First-principles data

With PBEsol, we obtain for Ir<sub>2</sub>Cr (C2/m, monoclinic) a longitudinal sound speed in the polycrystalline material of 5.719 km/s, a v<sub>t</sub> (polycrystal) of 3.301 km/s and a Debye temperature derived from elastic moduli of 461.5 K.
With PET-OMat-S+D3(BJ) (machine-learned potential), we obtain for S (P3221) (-0.75% uniaxial strain along [0001]) (remark: doubtful: it relaxed to a cell whose proportions differ from the given one's by over 8%) a softest optical mode frequency at q = 0 (negative if unstable) of 49.15 cm⁻¹.
Calculations on RbGaO2 (I-42d) with HSE06 yield a formation energy from the elements of -1.90 eV per atom.
With r2SCAN+SOC, we obtain for MoPt2-type Pt<sub>2</sub>V (Immm, orthorhombic) a near-Fermi-level density of states (DOS, window half-width ≈ 0.2 eV) of 0.669 states/eV per atom.
Calculations on Mg4RhNi (I422) with r2SCAN yield an a-axis length of 6.172 Å, a unit-cell edge length c of 5.540 Å, a mass density of 4.073 g/cc and an avg. NN distance r<sub>NN</sub> of 2.652 Å.
Calculations on NbAl (Cmmm) with r2SCAN yield an a-axis length of 3.736 Å, a lattice constant b of 4.223 Å, a unit-cell edge length c of 4.220 Å, a mass density of 5.980 g/cc and an avg. NN distance r<sub>NN</sub> of 2.818 Å.
Calculations on MgHfB<sub>4</sub> (P6/mmm, hexagonal) (m/n superlattice, m = 2, n = 2) with r2SCAN yield a phonon contribution to the basal-plane electrical resistivity at 300 K of 6.567 μΩ·cm, a phonon contribution to the c-axis resistivity at 300 K of 26.80 μΩ·cm, a λ<sub>ep</sub> of 0.411 and an average distance an electron travels between collisions at 300 K of 29.13 nm.
Calculations on BiCaO<sub>3</sub> (R3, rhombohedral) with r2SCAN+D3(BJ)-ATM yield a formation energy from the elements of -2.06 eV per atom.
Calculations on MoZnAl2 (I4/mmm) with SevenNet-l3i5 (machine-learned potential) yield a softest optical mode frequency at q = 0 (negative if unstable) of 140.5 cm⁻¹.
Calculations on Pt<sub>8</sub>La<sub>2</sub>CaSr (C2/m, monoclinic) with HSE06 yield a volume per atom of 22.8 Å³ per atom.
With r2SCAN, we obtain for Ge<sub>8</sub>SiC (Imm2, orthorhombic) (-1.2% (001) biaxial strain) an a-axis length of 3.794 Å, a lattice constant b of 3.796 Å, a unit-cell edge length c of 27.51 Å, a mass density of 5.207 g/cc, an avg. NN distance r<sub>NN</sub> of 2.320 Å and a shortest bond length from C to its first coordination sphere of 2.170 Å.
Calculations on FeInF<sub>6</sub> (P-1, triclinic) with PBEsol (remark: doubtful) yield a harmonic mean of the directional hole effective masses of 1.919 m_0.
Calculations on Al<sub>8</sub>YSc<sub>3</sub> (P3m1, trigonal) with PBEsol yield a compression modulus of 89 GPa.
With vdW-DF-cx, we obtain for Te (Fmmm) a near-Fermi-level density of states (DOS, window half-width ≈ 0.4 eV) of 0.686 states/eV per atom and a max. Γ phonon freq. (computed cell) of 135.2 cm⁻¹.
Calculations on LaZnSi (P-6m2) with PET-OMAD-S (machine-learned potential) yield a volume per atom of 21.6 Å³ per atom.
With HSE06, we obtain for Al<sub>2</sub>Hf<sub>5</sub> (C2/m, monoclinic) (external pressure of 6 GPa) (remark: without LO-TO splitting) a highest-frequency Γ mode without LO–TO splitting of 306 cm⁻¹.
Calculations on PdAg<sub>2</sub>Cu (I4/mmm, tetragonal) with TM yield a volume per atom of 14.9 Å³ per atom.
Calculations on LaW2Al4 (I4/mmm) with HSE06 (remark: without LO-TO splitting) yield a highest-frequency Γ mode without LO–TO splitting of 372 cm⁻¹.
With r2SCAN, we obtain for SrCaMgAsSb (Cmc21) a formation energy from the elements of -1.20 eV per atom.
With PBEsol, we obtain for InCo<sub>2</sub>Ta (Fm-3m, cubic) a C<sub>12</sub> of 161.8 GPa, a C<sub>44</sub> of 116.8 GPa, a largest atomic spin magnetic moment of 1.020 Bohr magnetons, a Poisson's ratio from the Hill-averaged bulk and shear moduli of 0.305, a longitudinal sound speed in the polycrystalline material of 5.165 km/s and a v<sub>t</sub> (polycrystal) of 2.736 km/s.
Calculations on SnHf<sub>2</sub>SiO<sub>8</sub> (Cmm2, orthorhombic) with r2SCAN (remark: without LO-TO splitting) yield a highest-frequency Γ mode without LO–TO splitting of 828 cm⁻¹.
With r2SCAN, we obtain for SnPbSSe (C2/m, monoclinic) an a-axis length of 14.09 Å, a lattice constant b of 4.240 Å, a unit-cell edge length c of 7.334 Å, a mass density of 6.726 g/cc, an avg. NN distance r<sub>NN</sub> of 2.964 Å and an angle β between the conventional lattice vectors a and c of 99.91 degrees.
With DSH, we obtain for potassium metatantalate (Cmmm, orthorhombic) a calculated band gap of 4.48 eV. As measured, KTaO3 (Pm-3m) has a band gap of 3.5 eV (powder, diffuse reflectance).
With Stillinger-Weber (force field), we obtain for Zn3S2Te (P3m1) a softest optical mode frequency at q = 0 (negative if unstable) of 68.43 cm⁻¹.